Crystal, Symmetry, Case, experiment, Functional, Result
monoclinic TiZrHf₂N₂, No. 10, "(2,2) superlattice", -, GGA-PBEsol, heat of formation -1.4 eV/atom
ZnSnS₂, -, two-dimensional (2D) nanosheet, -, GGA-PBEsol, calculated minimum direct band gap 1.149 eV
TaNb3Co2Ni2, Cm, 2 + 2 superlattice, -, SevenNet-l3i5 (machine-learned potential), average volume per atom 14 Å^3/atom
monoclinic AuAgPdSe, No. 12, "(2,2) superlattice", -, r²SCAN, heat of formation -0.1 eV/atom
tetragonal Ru₂PtNiBa₂Ge₄, No. 115, "(1,1) superlattice", -, SevenNet-0 (machine-learned potential), bulk modulus K 59 GPa
tetragonal Zr₂Hf₂C, No. 99, "(2,2) superlattice", -, r²SCAN, density of states within about 0.4 eV of the Fermi energy 1.090 states/eV per atom
chalcopyrite CuBS₂, -, -, "optical gap = 3.61 eV (at an unstated temperature, by diffuse reflectance, on a powder)", r²SCAN, calculated electronic band gap 2.0 eV
tetragonal NaPoSeS, No. 119, "(1,1) superlattice", -, GGA-PBEsol, average volume per atom 25 Å^3/atom
cubic ZnIrTiMg, No. 216, -, -, r²SCAN, average volume per atom 15 Å^3/atom
rutile NbO2, P42/mnm, -, NbO2 (I41/a): volume = 11.69 Å³/atom (diffraction), LDA, average volume per atom 11 Å^3/atom
6R-TaS2, R3m, -, TaS2 (phase not stated): formation enthalpy = -354 kJ/mol (298.15 K), r²SCAN+D3(BJ), heat of formation -1.3 eV/atom
trigonal AlCuNiHf, No. 164, -, -, HSE, density of states within about 0.4 eV of the Fermi energy 0.343 states/eV per atom